1. Pt2Mo-type MoNi<sub>2</sub>: vdW-DF-cx volume 12.0 Å³ per atom
2. PdCo8 (space group I4/mmm): r2SCAN+rVV10 volume 11.2 Å³ per atom
3. YAl (space group #221): HSE volume 23.2 Å³ per atom
4. LaSn (space group #11): HISS volume 31.9 Å³ per atom
5. ZnGaNO (space group #26): GGA-PBEsol volume 11.6 Å³ per atom
6. Mg3AuGa3Ge2 (space group P-62m): r²SCAN volume 18.2 Å³ per atom
7. Ge<sub>2</sub>Sn<sub>3</sub> (space group #160), +1.5% equibiaxial strain in (0001): LDA volume 29.1 Å³ per atom
8. In<sub>5</sub>As<sub>4</sub>Sb (space group #44): vdW-DF3-opt2 volume 30.1 Å³ per atom
9. half-Heusler TiPtSn: TM volume 19.5 Å³ per atom [observed: volume = 19.48 Å³/atom (diffraction)]
10. ZrTi2Pt3Si3 (space group P3m1), +1% biaxial strain in the (0001) plane: GGA-PBEsol volume 17.5 Å³ per atom
11. Ba<sub>2</sub>IrH<sub>5</sub> (space group #107): SOGGA volume 15.5 Å³ per atom
12. ScBi<sub>5</sub>Ga<sub>2</sub>O<sub>2</sub> (space group #139): r²SCAN volume 24.1 Å³ per atom
13. Y<sub>2</sub>AuAg (space group #38): HSE volume 24.4 Å³ per atom
14. ScNbRh<sub>4</sub> (space group #216): HSE volume 15.6 Å³ per atom
15. Nb6Cu3Ag (space group Amm2), -1.5% biaxial strain in the (010) plane: HSE volume 15.9 Å³ per atom
16. BaSrLaRuO<sub>6</sub> (space group #146): HSE (remark: not the ground state) volume 15.1 Å³ per atom